Calculated properties

DFT-LDA gives MgTiSe3 (space group Cm, no. 8) an E_form of -1.03 eV per atom.
PET-OMAD-S (machine-learned potential) gives Li2F (space group P-3m1) (-0.8% uniaxial strain along [11-20]) a strain-induced change in total energy of 0.188 meV/atom and a uniaxial tensile stress (negative in compression) of -0.665 GPa.
PET-OMat-S (machine-learned potential) gives InAlN2 (space group Pmc2_1, no. 26) an average volume per atom of 13.1 A^3/atom.
DFT (PBE) predicts that MnFePt6 (space group P4/mmm) (on the lattice of MnFeNi6) has a near-Fermi-level density of states (DOS, window half-width ≈ 0.2 eV) of 0.938 states/eV per atom, a near-EF spin polarization of -8.45 % and a max. atomic spin moment ms of 3.141 μB.
rev-vdW-DF2 gives MgGeO2 (space group Cmc2_1, no. 36) a ρ of 4.445 g/cm^3, a ⟨dNN⟩ of 1.943 Å, a lattice parameter along the a axis of 4.292 Å, a length of lattice vector b of 4.511 Å, a unit-cell edge length c of 9.952 Å and an avg. NN distance at the Mg site (4 neighbors) of 2.119 Å.
PBE+D3 gives P-AuBr (-2.4% equibiaxial strain in (001)) an electron effective mass m* of 0.51 m₀.
PET-OMat-S (machine-learned potential) predicts that SnSiGe2 (space group P3m1, no. 156) has an average volume per atom of 25.8 A^3/atom.
TPSS predicts that anatase (TiO2) (+2.4% strain along the [001] axis, no transverse cell relaxation) has a computed band-gap energy of 2.27 eV. Experiment gives unstrained TiO2 (anatase, I41/amd) a band gap of 3.3 eV (powder, UV-vis diffuse reflectance).
r2SCAN meta-GGA predicts that Ga2Al2PAs3 (space group P-4m2, no. 115) (+0.5% equibiaxial strain in (001)) has a static relative permittivity of 11.5.
DFT (PBEsol) gives PtPdSnSi (space group Pmc2_1, no. 26) (-0.5% equibiaxial strain in (010)) an average volume per atom of 17.1 A^3/atom.
PBE+D3(BJ) predicts that InVP2Br2 (space group Pm) has an average volume per atom of 21.1 A^3/atom.
Stillinger-Weber (force field) predicts that CdZn3S3Se (space group Cm, no. 8) (remark: without LO-TO splitting) has a highest phonon wavenumber at q = 0 (without LO–TO splitting) of 449 cm-1.